## Sr₃SiO (Imma), +1% (100) biaxial strain, out-of-plane dimension fixed
r²SCANh results
calculated bandgap energy: 0.78 eV
observed: Sr3SiO (Pnma): optical gap = 0.84 eV (from a Tauc plot for a direct gap, at room temperature, by diffuse reflectance, on a pressed powder)

## ilmenite-type cobalt titanate
HSE06 results
remark: not the ground state
calculated bandgap energy: 3.42 eV
observed: band gap = 2.28 eV

## Hg2Zn2S3Se (R3m)
PBEsol results
calculated bandgap energy: 0.16 eV

## NbPdSi (Pnma), (010) in-plane biaxial strain of +2.4%
HSE06 results
calculated bandgap energy: 0.00 eV

## Ir2ZnAl (Pm-3m)
LDA results
calculated bandgap energy: 0.00 eV

## SrAsP2 (P-1)
B1WC results
calculated bandgap energy: 1.22 eV

## Cu₄HF₃ (Pm3̄m)
evGW0@PBEsol results
calculated bandgap energy: 0.52 eV

## orthorhombic dichromium boride
HSEsol results
calculated bandgap energy: 0.00 eV
observed: band gap = 0 eV (a metal, no gap)

## W5Co (Cmmm), -2.25% uniaxial strain along [100], other dimensions held
HSE06 results
calculated bandgap energy: 0.00 eV

## TlAt (thallium astatide) (Fm3̄m)
LDA results
calculated bandgap energy: 1.52 eV

## NbAg₃ (Fm3̄m)
HSE06 results
calculated bandgap energy: 0.00 eV

## WSb₂ (Pa3̄)
LAK results
calculated bandgap energy: 0.00 eV

## ordered Cd₀.₇₅Hg₀.₂₅Te (Fmm2), uniaxial strain ∥ [110]: +1.5%, transverse dimensions constant
evGW0@r²SCAN results
calculated bandgap energy: 1.02 eV
observed: Cd0.75Hg0.25Te (alloy, F-43m): optical gap = 1.15 eV (film, electrodeposited as x = 0.72, annealed at 300 C with Hg loss, optical absorption)

## chalcopyrite-type CuPN₂, (100) in-plane biaxial strain of -0.8%
QSGW results
calculated bandgap energy: 3.87 eV

## TaW₅Mo₄ (P4/mmm), +3% (001) biaxial strain, out-of-plane dimension fixed
r²SCAN-L results
calculated bandgap energy: 0.00 eV

## Sr₃Au₆Zn₃AlGa₂ (F222)
r2SCAN results
calculated bandgap energy: 0.00 eV

## AlAsO₄ (aluminum arsenate) (C222₁)
WC results
calculated bandgap energy: 4.13 eV

## AlB₂N₃ (Cm), at a pressure of 4.5 GPa
LDA results
calculated bandgap energy: 2.08 eV

## Cu2AlBSe4 (Ama2)
PBEsol0 results
calculated bandgap energy: 1.65 eV

## C₆H₁₂Cl₂HgN₄O₃ (P1̄)
HSE06+D3 results
calculated bandgap energy: 4.38 eV

## InAlB₂N₄ (I4̄2m)
rSCAN results
calculated bandgap energy: 3.30 eV

## In3Al3As2Sb4 (P3m1)
PBEsol results
calculated bandgap energy: 0.00 eV

## Cr₄AgHgSe₈ (F4̄3m)
LDA results
calculated bandgap energy: 0.00 eV

## Pd₆AuCu₂Sn₃ (Pmmm), -2.25% (010) biaxial strain, out-of-plane dimension fixed
BEEF-vdW results
calculated bandgap energy: 0.00 eV